PET-OMat-S (machine-learned potential) run on HfTi3 [Imm2] finished: V/N = 18.7 Å3/atom
MACE-MPA-0+D3(BJ) (machine-learned potential) run on monoclinic Ge2 N4 Si1 [P21/m] finished: V/N = 11.7 Å3/atom
PET-OMAD-S (machine-learned potential) run on orthorhombic Ge2 Si2 Ta1 Ti1 [F222] finished: V/N = 14.9 Å3/atom
MACE-MPA-0 (machine-learned potential) run on tetragonal In1 Sn1 [P4/mmm] finished: V/N = 27.4 Å3/atom
PBE+D3(BJ) run on β-zirconium nitride chloride finished: V/N = 17.2 Å3/atom [measured: volume 17.29 Å³/atom (diffraction)]
PBEsol+D3(BJ) run on face-centered cubic strontium finished: V/N = 48.7 Å3/atom [measured: volume 56.32 Å³/atom (diffraction)]
r²SCAN+D3(BJ) run on tetragonal Al1 B1 N2 [P-4m2] finished: V/N = 8.0 Å3/atom
PET-MAD-S 1.6 (machine-learned potential) run on monoclinic Cd1 Mg1 O8 W2 [P2] finished: V/N = 11.7 Å3/atom
GGA-PBE run on IrPd2NiGe2 [P-4m2] finished: V/N = 14.9 Å3/atom
MACE-MPA-0 (machine-learned potential) run on Ga8P6AsSb [Cm] finished: V/N = 22.2 Å3/atom
MACE-MPA-0 (machine-learned potential) run on cubic Ta3 Ti1 [Fm-3m] finished: V/N = 17.9 Å3/atom
MACE-MPA-0 (machine-learned potential) run on K2NiF4-type rubidium tetrachlorocadmate finished: V/N = 33.4 Å3/atom
EAM (force field) run on ZrGa2-type TiAl2 finished: V/N = 16.6 Å3/atom [measured: volume 16.09 Å³/atom (diffraction)]
GGA-PBE run on rhombohedral perovskite lanthanum gallate finished: V/N = 12.2 Å3/atom [measured: volume 11.91 Å³/atom (diffraction)]
GGA-PBEsol run on orthorhombic N4 Te1 Zn3 [Pmn21] finished: V/N = 12.5 Å3/atom
MACE-MPA-0+D3(BJ) (machine-learned potential) run on Sb2Te3 [R-3m] finished: V/N = 31.5 Å3/atom [measured: volume 31.24 Å³/atom (diffraction)]
GGA-PBE run on tetragonal Ca1 O6 Sr1 Ti2 [I-42m] finished: V/N = 11.9 Å3/atom
PET-OMat-S+D3(BJ) (machine-learned potential) run on rhombohedral Cd1 Se2 Zn1 [R3m] finished: V/N = 25.6 Å3/atom
GGA-PBEsol run on WMoIrCoCu4 [Amm2] finished: V/N = 12.7 Å3/atom
GGA-PBEsol run on PbBi [Fm-3m] finished: V/N = 32.9 Å3/atom
PBE+D3(BJ) run on monoclinic Mo2 Re1 S8 W1 [Pm] finished: V/N = 17.0 Å3/atom
GGA-PBEsol run on zinc-blende SiGe finished: V/N = 21.3 Å3/atom
MACE-MPA-0 (machine-learned potential) run on Li4S3O [P3m1] finished: V/N = 14.5 Å3/atom
PET-OMat-S (machine-learned potential) run on CuAuAgSn [F-43m] finished: V/N = 18.2 Å3/atom